First-principles data

| compound | space group | case | observed | functional | remark | result |
|---|---|---|---|---|---|---|
| Ni3Pd | Imm2 | - | - | MACE-MPA-0 (machine-learned potential) | without LO-TO splitting | top optical phonon 267 cm-1 |
| AlGa$_2$B$_2$P$_5$ | R3m | +2% [0001] uniaxial strain | - | PET-OMAD-S (machine-learned potential) | - | volume 17 Å³/atom |
| Hf2Zr6ON | Fm-3m | -1% uniaxial strain along [110] | - | r2SCAN | - | density 8.320 g/cm³; mean distance to the nearest neighbour 2.441 Å; shortest distance from N to its first shell of neighbours 2.248 Å; longest distance from N to its first shell of neighbours 2.267 Å; mean transverse strain 0.263 % |
| Al$_3$Ga$_3$As$_2$Sb$_4$ | P3m1 | (10$\bar{1}$0) in-plane biaxial strain of -2.4%, no out-of-plane cell relaxation | - | optPBE-vdW | - | energy relative to the unstrained cell 13.27 meV/atom; mean in-plane stress, positive in tension -3.250 GPa |
| Sr3Ru2O7 | I4/mmm | +5.4% shear strain between [110] and [001] | - | r2SCAN | - | density of states within about 0.4 eV of the Fermi level 0.257 states/eV per atom; spin polarisation near the Fermi level -82.43 %; largest spin moment on one atom 1.250 μB; energy relative to the unstrained cell 8.024 meV/atom; shear stress 3.626 GPa |
| MgLi$_2$Cl$_4$ | Cmmm | - | - | HSE06 | - | lattice constant a 7.312 Å; lattice constant b 10.38 Å; lattice constant c 3.628 Å; density 2.171 g/cm³; mean distance to the nearest neighbour 2.513 Å |
| NiPt$_2$Fe | P4/mmm | - | a = 3.871, c = 3.635 Å (ferronickelplatinum), density = 15.39 g/cm³ (ferronickelplatinum, calculated from X-ray cell) | r2SCAN | - | lattice constant a 3.855 Å; lattice constant c 3.641 Å; density 15.49 g/cm³; mean distance to the nearest neighbour 2.651 Å; shortest distance from Ni to its first shell of neighbours 2.651 Å; longest distance from Ni to its first shell of neighbours 2.726 Å |
| β-As2Te3 | R-3m | - | As2Te3 (C2/m): volume = 28.35 Å³/atom (300 K, diffraction) | MACE-MPA-0+D3(BJ) (machine-learned potential) | - | volume 27 Å³/atom |